Simulation summary

## IrCo5Ag2 [Amm2, no. 38], -0.5% [001] uniaxial strain
GGA-PBEsol results
a-axis lattice constant: 4.196 Å
cell parameter along the b axis: 5.450 Å
lattice parameter c: 8.835 Å
calculated density: 11.55 g cm⁻³
mean nearest-neighbor separation: 2.462 Å
shortest center-to-vertex distance in the Co coordination polyhedron: 2.376 Å

## zinc-blende cadmium(II) selenide [F-43m, no. 216], biaxial ε_∥ = +1.6%, (110) plane
GW (G0W0@HSE06) results
theoretical band gap: 1.7 eV
experimental value: unstrained CdSe (sphalerite, F-43m): band gap 1.7 eV (300 K, direct)

## V2ZrTiSi4 [Pm, no. 6]
PET-OMAD-S (machine-learned potential) results
average volume per atom: 14 Å³ per atom

## PbGeSi [P-3m1, no. 164], biaxial ε_∥ = -1.2%, (0001) plane
SCAN results
electronic DOS in a window of about ±0.2 eV centered on the Fermi energy: 0.444 states/eV per atom

## LuMg2La [Fm-3m]
WC results
ΔH_f: -0.1 eV atom⁻¹

## kyanite (Al2SiO5), -2.4% [100] uniaxial strain
LDA results
theoretical smallest valence-to-conduction band gap at the same k-point: 5.960 eV
experimental value: unstrained Al2SiO5 (kyanite, P-1): band gap 9.4 eV (300 K, normal-incidence specular reflectance)

## MoPd9Au2 [I4/mmm, no. 139]
TPSS results
electronic DOS in a window of about ±0.4 eV centered on the Fermi energy: 1.010 states/eV per atom

## double perovskite Cs2CuBiCl6 [Fm-3m]
r²SCAN results
θ_D from the mean sound velocity: 163.3 K

## C4H5BrAtN3 [P-1, no. 2]
r2SCAN+D3(BJ) results
ΔH_f: -0.2 eV atom⁻¹

## VSnPt2S8 [P3m1, no. 156]
rev-vdW-DF2 results
electronic DOS in a window of about ±0.4 eV centered on the Fermi energy: 0.288 states/eV per atom
spin polarization near the Fermi level: 65.08 %
maximum atom-resolved spin moment: 1.220 μ_B

## BaMn2Si2 [I4/mmm]
GGA-PBEsol results
calculated density: 5.208 g cm⁻³
mean nearest-neighbor separation: 2.568 Å
a-axis lattice constant: 4.170 Å
lattice parameter c: 11.12 Å
mean Si-site bond distance (CN = 5): 2.558 Å

## In2Au4SbBi [Cccm, no. 66]
r²SCAN results
remark: doubtful: it includes the strain energy of another functional's geometry
ΔH_f: -0.1 eV atom⁻¹

## CH4N2O [Pnma, no. 62], at p = 2 GPa
M06-HF results
theoretical band gap: 12.9 eV

## WPt5 [P4/mmm]
GGA-PBEsol results
modulus of rigidity (Hill average): 95.47 GPa
Hill Young's modulus E_H: 258.4 GPa
c11: 476.6 GPa
c12: 156.6 GPa
c13: 240.9 GPa
c33: 406.7 GPa

## YNiAl2 [Cmcm]
r²SCAN results
theoretical band gap: 0.0 eV

## C29H23OP [Cc, no. 9], at p = 1 GPa
HSE06+D3(BJ) results
theoretical smallest valence-to-conduction band gap at the same k-point: 4.513 eV

## C2Cl4N3P [Cmcm], at 0.5 GPa
LDA results
average volume per atom: 17 Å³ per atom

## KAgHgS2 [C2/m, no. 12], biaxial ε_∥ = +3%, (010) plane
HSE results
a-axis lattice constant: 16.31 Å
cell parameter along the b axis: 4.126 Å
lattice parameter c: 9.148 Å
calculated density: 4.658 g cm⁻³
mean nearest-neighbor separation: 2.626 Å
shortest center-to-vertex distance in the Hg coordination polyhedron: 2.431 Å

## C14H8S2 [P21/c, no. 14]
r2SCAN+D3(BJ) results
remark: doubtful: two programs disagree under rVV10
lattice parameter c: 7.876 Å
experimental value: a = 11.801, b = 5.862, c = 7.933 Å (single crystal, 100 K, single-crystal X-ray diffraction, on the paper's own axes)

## RuCo2Ni2Si10 [R3m], -1.2% biaxial strain in the (0001) plane
GGA-PBEsol results
electronic DOS in a window of about ±0.4 eV centered on the Fermi energy: 0.267 states/eV per atom
energy difference ΔE with respect to the unstrained lattice: 3.948 meV/atom
mean in-plane normal stress in the tension-positive convention: -4.219 GPa

## In4CdS3 [P2/c]
PET-OMAD-S (machine-learned potential) results
ΔH_f: -0.3 eV atom⁻¹

## In3Ag2Co2Sb3 [P3m1]
AM05 results
electronic DOS in a window of about ±0.2 eV centered on the Fermi energy: 0.536 states/eV per atom

## Pd2AuMg [P42/mmc, no. 131], +0.5% [110] uniaxial strain
EAM (force field) results
average volume per atom: 17 Å³ per atom

## PdCuSn6 [R-3, no. 148]
GGA-PBEsol results
K_0: 69 GPa